Q: What does r²SCAN+rVV10 give for FeInIrS5 [P-1]?
A: The theoretical least direct gap is 0.27 eV.

Task: estimate the hybrid DFT (HSE06) result for Mg4O5V [I4/m].
Answer: theoretical least direct gap 3.25 eV

Measurements on BeGeN2 (Pmc21) find a band gap of 4.9 eV (powder, diffuse reflectance).
Q: What does hybrid DFT (HSE06) give for BeGeN2 [I-42d]?
A: The theoretical least direct gap is 4.52 eV.

Q: What does hybrid DFT (HSE06) give for Al4As11Ga7 [Imm2]?
A: The theoretical least direct gap is 1.85 eV.

Q: What does hybrid DFT (HSE06) give for Sc2Ge2TeF13 [P-1]?
A: The theoretical least direct gap is 0.30 eV and the theoretical band gap with spin-orbit coupling is 0.25 eV.

Task: estimate the hybrid DFT (HSE06) result for BeSe2Zn [I-42d].
Answer: theoretical least direct gap 3.61 eV

Task: estimate the hybrid DFT (HSE06) result for Zn2Ga3MoO8 [P4322].
Answer: theoretical least direct gap 2.15 eV

In experiments on MgTe (P63mc), the band gap is 3.49 eV (β, wurtzite, direct).
Task: estimate the hybrid DFT (HSE06) result for wurtzite magnesium telluride [P63mc].
Answer: theoretical least direct gap 3.38 eV and theoretical band gap with spin-orbit coupling 3.09 eV

Q: What does DFT (r2SCAN) give for LaCu3O6 [P-1]?
A: The theoretical least direct gap is 0.61 eV.

Experiment gives Ca3N2 (α, anti-bixbyite, Ia-3) a band gap of 1.55 eV.
Task: estimate the DFT (r2SCAN) result for calcium nitride [R32].
Answer: theoretical least direct gap 1.19 eV

Task: estimate the hybrid DFT (HSE06) result for Li6Mn2N2OS [R3m].
Answer: theoretical least direct gap 1.84 eV

Task: estimate the DFT (r2SCAN) result for Cu2O5Ti [Pnnm].
Answer: theoretical least direct gap 0.62 eV

Q: What does hybrid DFT (HSE06) give for O6Si2V [C2/c]?
A: The theoretical least direct gap is 3.01 eV, the density is 3.31 g/cm³ and the energy above competing phases is 71 meV/atom.

Task: estimate the hybrid DFT (HSE06) result for Cu2FeAlTe4 [P-4m2].
Answer: theoretical least direct gap 1.06 eV and theoretical band gap with spin-orbit coupling 0.97 eV

Task: estimate the DFT (r2SCAN) result for InO4Ru [Pbcn].
Answer: theoretical least direct gap 0.74 eV

Q: What does hybrid DFT (HSE06) give for CsF13Zr3 [R-3m]?
A: The theoretical least direct gap is 7.97 eV.

Q: What does r²SCAN+D4 give for Bi2GeSe4 [R-3m]?
A: The theoretical least direct gap is 0.73 eV.

As measured, MgF2 (P42/mnm) has an optical gap of 11.8 eV (single crystal, approximate one-photon absorption edge).
Task: estimate the hybrid DFT (HSE06) result for rutile magnesium fluoride [P42/mnm].
Answer: theoretical least direct gap 9.54 eV

Q: What does r²SCAN+U give for NiBF6 [P-1]?
A: The theoretical least direct gap is 0.59 eV.

Task: estimate the r²SCAN+rVV10 result for O7STi2 [C2].
Answer: theoretical least direct gap 2.96 eV

Task: estimate the r²SCAN+U result for LiO4PV [Pnma].
Answer: theoretical least direct gap 3.26 eV

Q: What does hybrid DFT (HSE06) give for K3Ti2NH3OF15 [P1]?
A: The theoretical least direct gap is 3.84 eV.

Task: estimate the DFT (r2SCAN) result for MgO5PdY2 [P21].
Answer: theoretical least direct gap 1.88 eV

Q: What does hybrid DFT (HSE06) give for CuLi3Mn4P4 [P4/nmm]?
A: The theoretical least direct gap is 1.23 eV.

Q: What does r²SCAN+rVV10 give for Bi3InTe6 [P21/c] (without spin polarization)?
A: The theoretical least direct gap is 0.68 eV.

Task: estimate the DFT (r2SCAN) result for O6PtSi2 [P-1].
Answer: theoretical least direct gap 2.36 eV

Q: What does DFT (r2SCAN) give for Ba2Ir2S5 [P-1]?
A: The theoretical least direct gap is 0.92 eV.

Task: estimate the r²SCAN+U result for Al2O4V [Pmmn].
Answer: theoretical least direct gap 1.01 eV

Task: estimate the DFT (r2SCAN) result for BiO6Sr2Y [Pn-3].
Answer: theoretical least direct gap 2.91 eV

Q: What does r²SCAN+U give for FeTiO3F [Pc]?
A: The theoretical least direct gap is 2.76 eV.

Q: What does DFT (r2SCAN) give for Cr2GeO5 [P-1]?
A: The theoretical least direct gap is 2.36 eV.

Task: estimate the hybrid DFT (HSE06) result for IrO6YZr [P21/c].
Answer: theoretical least direct gap 1.44 eV and density 7.31 g/cm³